formula & symmetry & theory & volume per atom [Å3/atom] & lab value \\
\hline
Y2O2Te (yttrium oxytelluride) & I4/mmm, No. 139 & r²SCAN & 19.2 & - \\
thallium niobium oxide TlNb2O5 & Pnma, No. 62 & r²SCAN & 15.3 & - \\
FeB (iron monoboride) & Cmcm, No. 63 & r²SCAN & 8.1 & FeB (Pnma): volume = 8.23 Å³/atom (300 K, diffraction) \\
MoB2O6 & P2/m, No. 10 & r²SCAN & 14.3 & - \\
protoenstatite (magnesium metasilicate) & - & r²SCAN & 10.8 & volume = 10.75 Å³/atom (diffraction) \\
calcium rhenium oxide Ca2Re3O12 & C2/c, No. 15 & r²SCAN & 14.2 & - \\
Tl2BaSiS4 & P21/c & r²SCAN+rVV10 & 27.1 & - \\
gadolinium gold oxide Gd4Au2O9 & Pbcn, No. 60 & r²SCAN & 13.8 & volume = 14.50 Å³/atom (diffraction) \\